{"formula": "antiperovskite Co3CuN", "case": "neutral vacancy on the N sublattice, 35-atom supercell", "xc": "HSE", "net spin moment of the cell [μB]": 36.94, "largest spin moment on one atom [μB]": 1.877}
{"formula": "monoclinic Sc3Bi2Se", "sg": "C2/m", "case": "Pb on the Bi site (site 2 of 3), substituted fraction x = 1/12", "xc": "HSE", "density of states within about 0.4 eV of the Fermi level [states/eV per atom]": 0.319}
{"formula": "(100) orthorhombic NbRhNi surface", "sg": "Amm2", "case": "17.3 Å thick layer", "xc": "r²SCAN", "work function [eV]": 4.5}
{"formula": "monoclinic ZrPt4S5Se5", "sg": "Cm", "case": "ultrathin sheet, N = 2 layers", "xc": "rVV10", "hole mass (harmonic mean over directions) [m_e]": 0.696}
{"formula": "Hf2ZnN", "case": "slab cut parallel to the (11-20) plane, roughly 10 angstroms thick, using the ordered phase's crystallographic axes, outermost zinc atoms replaced by cadmium", "xc": "HSE03", "calculated band gap [eV]": 0.0}
{"formula": "orthorhombic Hg2GeTe4", "sg": "Fmm2", "xc": "GGA-PBEsol", "calculated band gap [eV]": 0.3, "experimental value": "Hg2GeTe4 (I-4): band gap = 0.4 eV (polycrystal, Goldsmid-Sharp estimate from the measured Seebeck maximum)"}
{"formula": "rhombohedral Hf6SnC", "sg": "R-3", "xc": "GGA-PBEsol", "elastic constant C33 [GPa]": 236.1, "elastic constant C44 [GPa]": 60.78, "Poisson's ratio (Hill average)": 0.290, "longitudinal speed of sound in a polycrystal [km/s]": 4.061, "transverse speed of sound in a polycrystal [km/s]": 2.208, "elastic Debye temperature [K]": 271.9}
{"formula": "monoclinic PdNb2S6", "sg": "C2/m", "case": "P on the S site (site 1 of 3), substituted fraction x = 1/18", "xc": "r2SCAN+D3(BJ)", "substitution energy [eV]": 1.7}
{"formula": "orthorhombic Mg2SiO4", "sg": "Cmc21", "case": "Ni on the Si site, substituted fraction x = 1/6", "xc": "PBEsol+DMFT", "largest lasting moment of a d shell in the paramagnet [μB]": 0.022, "largest instantaneous moment of a d shell [μB]": 1.163}
{"formula": "rhombohedral YTl2InBr6", "sg": "R3", "case": "Pb on the Tl site (site 2 of 2), substituted fraction x = 1/6", "xc": "SevenNet-l3i5 (machine-learned potential)", "remark": "doubtful: it relaxed to a cell whose proportions differ from the given one's by over 8%", "substitution energy [eV]": 0.8}
{"formula": "(100) tetragonal CuZrP2 surface", "sg": "P4/nmm", "case": "3.6 Å thick layer", "xc": "GGA-PBEsol", "surface energy [J/m²]": 1.5}
{"formula": "(100) tetragonal LaPt3Sb surface", "sg": "I4mm", "case": "8.3 Å thick layer", "xc": "r²SCAN", "surface energy [J/m²]": 1.0}